Computed values

SrAu5 (P6/mmm)
functional: GGA-PBEsol
enthalpy of formation: -0.41 eV per atom

wurtzite beryllium selenide (P63mc)
functional: GGA-PBEsol
elastic constant C33: 180.3 GPa
elastic constant C44: 43.95 GPa

MgZnO2 (Cmmm), started as Cmmm (form 1)
functional: DFT-LDA
average volume per atom: 12.0 A^3/atom

Zn2SnGeO6 (R3), +2% biaxial strain in the (0001) plane
functional: SevenNet-0 (machine-learned potential)
average volume per atom: 11.1 A^3/atom

WOSe (P-6m2)
functional: rev-vdW-DF2
average volume per atom: 15.7 A^3/atom

Li2CoCl4 (Cmmm)
functional: GGA-PBEsol
remark: doubtful: the gap is so narrow that the bands may be crossed or inverted
calculated bandgap: 0.12 eV

Ba2GaTaO6 (Fm-3m)
functional: DFT-LDA
average volume per atom: 12.7 A^3/atom

CdTe (cadmium telluride)
functional: HSE06@PBE
calculated Eg^dir: 1.443 eV
measured: band gap 1.44 eV

W3Mo2 (C2/m), +2% biaxial strain in the (010) plane
functional: EAM (force field)
average volume per atom: 16.2 A^3/atom

W2Mo2S3Se5 (P3m1)
functional: PBE+D3(BJ)
calculated bandgap: 0.60 eV

SnSi11 (P-4m2), +3% biaxial strain in the (001) plane, other dimensions held
functional: GFN1-xTB (tight binding)
calculated Eg^dir: 0.472 eV

GaBO3 (R-3c), on the lattice of ScBO3
functional: GGA-PBE
average distance from each atom to its closest neighbor: 1.551 Å
average Ga-site bond length (6 nearest neighbors): 2.134 Å